DFT results

crystal & symmetry & case & functional & result & measured \\
\hline
rock-salt AlN & - & (001) in-plane biaxial strain of -2% & GW (G0W0 from LDA) & calculated E_gap 5.81 eV & unstrained AlN (2H, P63mc): band gap = 6.2 eV (300 K) \\
hexagonal BiTeCl & No. 186 & (0001) in-plane biaxial strain of +1.5% & GW (G0W0 from PBE) & calculated Eg (direct) 1.604 eV & unstrained BiTeCl (polar hexagonal layered, P63mc): band gap = 0.7 eV (optical spectroscopy) \\
trigonal intermetallic WAl2NbCo8 & No. 156 & - & PET-OMat-S (machine-learned potential) & minimum optical phonon frequency ω_min at the Γ point (imaginary modes negative) -49.82 1/cm & - \\
tetragonal ZrSi4GeN8 & No. 82 & (001) in-plane biaxial strain of +1.6% & r2SCAN & calculated E_gap 2.70 eV & - \\
monoclinic TiGe3O8 & No. 12 & (010) in-plane biaxial strain of +1% & PET-OMAD-S+D3(BJ) (machine-learned potential) & volume 9.7 A^3/atom & - \\
ZnLa4HgSe8 & I-4 & - & PBE & volume 32.4 A^3/atom & - \\
rhombohedral yttrium indium nitride Y3InN4 & No. 166 & uniaxial strain ∥ [0001]: -2.4% & PBEsol & strain energy per atom 7.117 meV per atom; uniaxial stress (tension positive) -6.596 GPa & - \\
monoclinic GeSSe & No. 11 & - & LDA & shear modulus (VRH average) 25.55 GPa; polycrystalline Young's modulus (Hill) 65.21 GPa; Poisson's ratio (Voigt–Reuss–Hill average) 0.276 & - \\
monoclinic strontium zirconium ruthenium oxide Sr2ZrRuO6 & No. 12 & - & PBEsol & minimum first-shell distance around Ru 1.973 Å; longest center-to-vertex distance in the Ru coordination polyhedron 1.974 Å & - \\
orthorhombic lithium palladium oxide Li2PdO2 & No. 71 & (100) in-plane biaxial strain of +1% & B3LYP+D3(BJ) & calculated Eg (direct) 3.960 eV & - \\
tin iodide SnI2 & - & two-dimensional structure & SCAN & ionization potential 5.99 eV & - \\
cubic CdF2 & - & - & PBE & minimum optical phonon frequency ω_min at the Γ point (imaginary modes negative) 196.4 1/cm; average high-frequency dielectric constant 2.849; mean long-wavelength refractive index 1.688; birefringence Δn (ne − no) 0.000 & electronic permittivity = 2.4, refractive index = 1.56 (at 589 nm, 298 K) \\
β-Fe2PO5 & No. 141 & at 2.5 GPa & PBEsol & volume 10.9 A^3/atom & Fe2PO5 (I41/amd) at ambient pressure: volume = 11.13 Å³/atom (17 K, diffraction) \\
SnSiGe2 & R3m & +1.6% biaxial strain in the (0001) plane & PBE & lattice constant a 4.239 Å; unit-cell edge length c 20.40 Å; volumetric mass density 4.582 g/cm3; mean NN distance 2.505 Å; minimum first-shell distance around Si 2.417 Å; longest center-to-vertex distance in the Si coordination polyhedron 2.551 Å & - \\
Hg3S2Te & C2 & +3.6% biaxial strain in the (100) plane, other dimensions held & GW (G0W0 from PBE) & calculated Eg (direct) 1.406 eV & - \\
trigonal ZrSn2S3Se3 & No. 156 & - & rev-vdW-DF2 & volumetric mass density 5.050 g/cm3; mean NN distance 2.650 Å; lattice constant a 3.744 Å; unit-cell edge length c 17.92 Å; mean Zr-site bond distance (CN = 6) 2.693 Å & - \\
sodium indium iodide NaInI4 & - & two-dimensional structure & r2SCAN & conduction band minimum below the vacuum level 4.70 eV & - \\
tetragonal sodium lanthanum zirconium oxide Na2La2Zr3O10 & No. 139 & constrained to the Na2La2Ti3O10 lattice & r2SCAN & electron effective mass m* 0.58 m0 & - \\
trigonal zirconium selenide ZrSe2 & No. 164 & at 2 GPa & PBE+D3(BJ) & volume 23.0 A^3/atom & - \\
ScGaO3 & Cm & - & PBE & volume 12.2 A^3/atom & - \\
inverse perovskite Ba3PbO & - & (001) in-plane biaxial strain of -2.4% & B3LYP & calculated E_gap 0.56 eV & - \\
orthorhombic yttrium gallium tin arsenide Y2GaSn2As & No. 38 & - & PBE & calculated E_gap 0.00 eV & - \\
rhombohedral indium cobalt bismuth sulfide InCo3BiS2 & No. 166 & (0001) in-plane biaxial strain of -3% & PBEsol & strain along the (0001) plane normal 1.864 % & - \\
triclinic ordered YGaAl0.5In0.5N3 & No. 1 & (001) in-plane biaxial strain of +1.6% & r2SCAN & hole effective mass (harmonic mean over directions) 1.525 m0 & - \\